DFT results

1. Al8Cu3Ni2Co3 [Pmm2, orthorhombic], at 5 GPa: LDA density of states within about 0.4 eV of the Fermi level 0.397 states/eV per atom, spin polarisation near the Fermi level 1.85 %
2. Hg4TeO7 [F-43m, cubic]: r²SCAN density of states within about 0.4 eV of the Fermi level 0.212 states/eV per atom
3. Nb2ZrHfO8 [P-4m2, tetragonal], +3% biaxial strain in the (001) plane, other dimensions held: PBE (remark: doubtful) density of states within about 0.4 eV of the Fermi level 0.503 states/eV per atom
4. Mn2CoNi [Pmmm], +0.75% biaxial strain in the (100) plane: WC density of states within about 0.4 eV of the Fermi level 1.310 states/eV per atom, spin polarisation near the Fermi level -5.81 %, largest spin moment on one atom 2.493 μB
5. Sn6Cu2Pd3Co [P-3m1, trigonal]: PBE density of states within about 0.4 eV of the Fermi level 0.497 states/eV per atom
6. simple cubic elemental tin: r²SCAN density of states within about 0.4 eV of the Fermi level 0.531 states/eV per atom
7. VTaS5 [Cmcm, orthorhombic], at 6 GPa: TPSS density of states within about 0.4 eV of the Fermi level 0.421 states/eV per atom
8. VHfSSe3 [P3m1, trigonal], +1% uniaxial strain along [1-100]: PBE+D3(BJ) density of states within about 0.4 eV of the Fermi level 0.439 states/eV per atom, spin polarisation near the Fermi level 59.25 %, largest spin moment on one atom 1.167 μB, energy relative to the unstrained cell 0.603 meV/atom, uniaxial stress, positive in tension 1.014 GPa
9. Os4Al13 [C2/m, monoclinic], +1.2% shear strain between [001] and [010]: PBEsol density of states within about 0.4 eV of the Fermi level 0.249 states/eV per atom, energy relative to the unstrained cell 0.640 meV/atom, shear stress 1.126 GPa
10. Co7Mo3Ti3 [R3m, rhombohedral], +1.5% biaxial strain in the (11-20) plane, other dimensions held: PBEsol density of states within about 0.4 eV of the Fermi level 1.411 states/eV per atom, energy relative to the unstrained cell 9.529 meV/atom, mean in-plane stress, positive in tension 7.868 GPa
11. Pt2Ge [Pnma, orthorhombic], on the lattice of Ni2Ge: PBE density of states within about 0.4 eV of the Fermi level 0.311 states/eV per atom
12. ferberite (FeWO4) [P2/c]: PBE density of states within about 0.4 eV of the Fermi level 0.453 states/eV per atom, spin polarisation near the Fermi level -99.64 %, largest spin moment on one atom 3.495 μB [measured: ordered moment = 4.75 μB (for Fe, 30 K, neutron powder diffraction)]
13. Nb5Si3 [P63/mcm], -3% biaxial strain in the (11-20) plane, other dimensions held: LDA (remark: doubtful: the average over energy may be far from the value at the Fermi level itself, and can even change the other way) density of states within about 0.4 eV of the Fermi level 0.661 states/eV per atom
14. elemental chlorine [Fmmm, orthorhombic], at 2 GPa: PBE+D3(BJ) density of states within about 0.4 eV of the Fermi level 0.446 states/eV per atom, highest zone-centre vibration of the computed cell 340.2 cm⁻¹
15. δ-molybdenum mononitride [P6_3mc, hexagonal], +2% biaxial strain in the (0001) plane, other dimensions held: PBE+rVV10L (remark: doubtful: the average over energy may be far from the value at the Fermi level itself, and can even change the other way) density of states within about 0.4 eV of the Fermi level 0.405 states/eV per atom
16. Sn2CuAu [Imm2, orthorhombic]: PBEsol density of states within about 0.4 eV of the Fermi level 0.348 states/eV per atom
17. Ga7Cs [R-3m, rhombohedral], -4.5% uniaxial strain along [1-100], other dimensions held: PBEsol density of states within about 0.4 eV of the Fermi level 0.150 states/eV per atom, energy relative to the unstrained cell 13.56 meV/atom, uniaxial stress, positive in tension -4.383 GPa
18. MnHg5Se2Te4 [Cm, monoclinic]: revTPSS density of states within about 0.4 eV of the Fermi level 0.040 states/eV per atom, spin polarisation near the Fermi level 33.83 %, largest spin moment on one atom 4.277 μB
19. Ni2ZnO4 [Cmcm, orthorhombic]: r²SCAN (remark: not the ground state; doubtful) density of states within about 0.4 eV of the Fermi level 0.522 states/eV per atom
20. Mn4MgO8 [R-3m, rhombohedral]: PBE density of states within about 0.4 eV of the Fermi level 0.368 states/eV per atom, spin polarisation near the Fermi level -95.92 %, largest spin moment on one atom 2.422 μB
21. HfTaMoC3 [P3m1]: r²SCAN density of states within about 0.4 eV of the Fermi level 0.362 states/eV per atom
22. TiHfN2 [Cm, monoclinic]: r²SCAN density of states within about 0.4 eV of the Fermi level 0.379 states/eV per atom, energy relative to the C2/m order -2.175 meV/atom
23. Ti2Si4C5 [R-3m, rhombohedral], on the lattice of Zr2Si4C5: rev-vdW-DF2 density of states within about 0.4 eV of the Fermi level 0.280 states/eV per atom
24. CuBa2B6O12 [R-3, rhombohedral]: PBE (remark: doubtful) density of states within about 0.4 eV of the Fermi level 0.135 states/eV per atom, spin polarisation near the Fermi level -94.89 %